Compound & Space group & Case & Theory & Remark & Result & expt. \\
\hline
Fe7Ni & C2/m & (001) plane strained biaxially by -2% & DFT-PBE & - & density of states within about 0.2 eV of the Fermi level 0.990 states/eV per atom; spin polarisation near the Fermi level 9.76 %; largest spin moment on one atom 2.202 μB & - \\
Ag6AlSb & Pmm2 & - & DFT-PBEsol & - & density of states within about 0.2 eV of the Fermi level 0.278 states/eV per atom & - \\
HfCo2Si2 & I4/mmm & - & DFT-PBE & - & density of states within about 0.2 eV of the Fermi level 0.526 states/eV per atom; Drude plasma energy (mean over directions) 4.378 eV; Drude plasma energy (in the basal plane) 3.654 eV; Drude plasma energy (along c) 5.550 eV; resistivity times mean free path, ρλ (mean over directions) 12.38 10⁻¹⁶ Ω m²; resistivity times mean free path, ρλ (in the basal plane) 16.36 10⁻¹⁶ Ω m² & - \\
CrB-type HfNi & - & - & DFT-r2SCAN & - & density of states within about 0.2 eV of the Fermi level 0.572 states/eV per atom; mean Fermi velocity 3.688 10⁵ m/s; melting point 1706 K & HfNi (Pm-3m): melting point = 1803 K (thermal analysis) \\
Ga-I & - & ε_[010] = -2%, uniaxial & DFT-PBE & - & density of states within about 0.2 eV of the Fermi level 0.236 states/eV per atom; mean Fermi velocity 7.727 10⁵ m/s & - \\
InBAs2 & P-4m2 & (001) plane strained biaxially by +1.5% & DFT-PBE & - & density of states within about 0.2 eV of the Fermi level 0.048 states/eV per atom; energy relative to the unstrained cell 3.480 meV/atom; mean in-plane stress, positive in tension 1.774 GPa & - \\
CsGaOSe & Pmm2 & at a pressure of 1 GPa & DFT-PBEsol & - & density of states within about 0.2 eV of the Fermi level 0.217 states/eV per atom; mean Fermi velocity 3.414 10⁵ m/s & - \\
TaTe2 & - & sheet & DFT (LDA) & doubtful & density of states within about 0.2 eV of the Fermi level 0.676 states/eV per atom & - \\
TaTi2Al6 & C222 & - & revTPSS & - & density of states within about 0.2 eV of the Fermi level 1.075 states/eV per atom & - \\
Mg2CdWTe6 & I4/m & - & DFT (LDA) & - & density of states within about 0.2 eV of the Fermi level 0.693 states/eV per atom & - \\
TaTiRu2Rh2Co2 & Pmmm & - & optB88-vdW & - & density of states within about 0.2 eV of the Fermi level 1.009 states/eV per atom & - \\
TaSnS4 & P2/m & cell parameters taken from TaPtS4 & PBE+D3(BJ) & - & density of states within about 0.2 eV of the Fermi level 0.378 states/eV per atom & - \\
Ti2W2VN5 & I4mm & cell parameters taken from Ti2Nb2VN5 & DFT-PBEsol & - & density of states within about 0.2 eV of the Fermi level 0.508 states/eV per atom & - \\
Ag6GaSn & Pmm2 & (001) plane strained biaxially by +3% & DFT (LDA) & - & density of states within about 0.2 eV of the Fermi level 0.284 states/eV per atom & - \\
Co3TeO6 & R3 & - & DFT-PBEsol & not the ground state; doubtful & density of states within about 0.2 eV of the Fermi level 0.919 states/eV per atom; spin polarisation near the Fermi level -89.57 % & - \\
antiperovskite Cr3GaN & - & (001) plane strained biaxially by +1% & DFT (LDA) & - & density of states within about 0.2 eV of the Fermi level 1.004 states/eV per atom & - \\